DFT results

trigonal Nb3V8Au in P3m1 was studied in DFT (r2SCAN), where its resistivity times mean free path along worst axis equals 31.0 ×10⁻¹⁶ Ω m² and its spin polarisation of current equals 1 %.

tetragonal Y4ScMg3 in P4/mmm was studied in DFT (r2SCAN), where its electrons per atom (filled shells, Y 4d) equals 2.4, its band centre from the Fermi level (filled shells, Y 4d) equals -1.00 eV, its electrons per atom (filled shells, Sc 3d) equals 1.7 and its band centre from the Fermi level (filled shells, Sc 3d) equals -0.74 eV.

orthorhombic La4PtAu3 in Pmm2 was studied in DFT (r2SCAN), where its electrons per atom (filled shells, Au 5d) equals 9.5 and its band centre from the Fermi level (filled shells, Au 5d) equals -5.06 eV.

Within r2SCAN+rVV10, monoclinic C12H15NO6 in P21 is found to have a mean Bader charge (C) of 0.43 e, a mean Bader charge (H) of 0.14 e, a mean Bader charge (O) of -1.01 e and a mean Bader charge (N) of -1.30 e.

Within r2SCAN+rVV10, K2GeP2 in Ibam is found to have a quadrupole coupling size (Ge) of 6.20 MHz, a highest NQR line (Ge) of 0.993 MHz, a field gradient Vzz (P) of -8.71 ×10²¹ V/m² and a field gradient's asymmetry (P) of 0.87.

Within r2SCAN+rVV10, trigonal EuAg2Te2 in P-3m1 is found to have a field gradient Vzz (Te) of 1.26 ×10²¹ V/m² and a field gradient's asymmetry (Te) of 0.00.

As measured, PbTaS2 (P63/mmc) has a band gap of 0 eV (a metal, no gap). Within hybrid DFT (HSE06), hexagonal PbTaS2 in P63/mmc is found to have a calculated band gap with spin-orbit coupling of 0.00 eV.

orthorhombic Ca7Rh2Au2 in Imm2 was studied in DFT (r2SCAN), where its absorption of a small sphere in water (400 to 700 nm) equals 28 μm²/μm³ and its absorption of a small sphere in water (700 to 1350 nm) equals 6.4 μm²/μm³.